DFT results

- MnSb₂F₁₂ [P1̄]: r2SCAN+rVV10 lattice constant a 4.986 Å, lattice constant b 5.486 Å, lattice constant c 8.543 Å, density 4.395 g/cm³, mean distance to the nearest neighbour 1.910 Å, mean spacing of the layers 8.150 Å; vs expt.: a = 5.173, b = 5.549, c = 8.882 Å (single crystal, single-crystal X-ray diffraction, on the paper's own axes)
- zinc blende Si₀.₅Ge₀.₅, Sb incorporated on the Si sublattice, site fraction 1/16: r²SCAN substitution energy 1.08 eV
- SrMg₂N₂ [P3̄m1], (112̄0) face, thickness t = 3.6 Å: PET-OMAD-S (machine-learned potential) surface energy 1.27 J/m²
- BaSrCuO₃ [Imm2], (010) face, thickness t = 6.0 Å: GGA-PBEsol mean distance to the nearest neighbour 2.128 Å, distance between the film's outermost nuclei 3.972 Å, shortest distance between two atoms 1.878 Å
- CoCuSi₄ [R3̄m]: GGA-PBEsol density of states within about 0.2 eV of the Fermi level 0.274 states/eV per atom
- CoNiSi [Pmn21], (100) surface, 7.4 Å film: GGA-PBE work function 4.89 eV
- Mo2C [Pbcn]: revPBE density of states within about 0.4 eV of the Fermi level 0.587 states/eV per atom
- Cd₃HgSTe₂Se [Cm]: GGA-PBEsol transverse speed of sound in a polycrystal 1.502 km/s, elastic Debye temperature 161.8 K
- LiC [Immm], (100) face, thickness t = 9.1 Å: DFT-LDA electron affinity 3.02 eV
- La₃FeO₆ [R3], P incorporated on the O sublattice (next to 1 Fe and 3 La), site fraction 1/18: HSE computed widest gap near the Fermi level 1.477 eV, computed gap between filled and empty levels 1.477 eV, net spin moment of the cell 12 μB, largest spin moment on one atom 3.916 μB
- Nb4Co4SnPb3 [P-43m]: GGA-PBEsol volume 17.6 Å³ per atom
- ordered In₀.₅Ga₀.₅Te [P6̄m2]: r2SCAN+D4 computed widest gap near the Fermi level 0.507 eV, computed gap between filled and empty levels 0.507 eV
- rock salt LaAs [Fm3̄m], (110) face, thickness t = 6.6 Å: GGA-PBE surface energy 1.17 J/m²
- Na₂LiRh₃O₆ [C2/m], (010) face, thickness t = 9.4 Å: r²SCAN electron affinity 3.45 eV
- ordered In₀.₅Ga₀.₅Se [P6₃mc]: PET-OMAD-S+D3(BJ) (machine-learned potential) volume 25.1 Å³ per atom
- ScInAlN₃ [P3m1]: PW91 electron effective mass 0.52 electron masses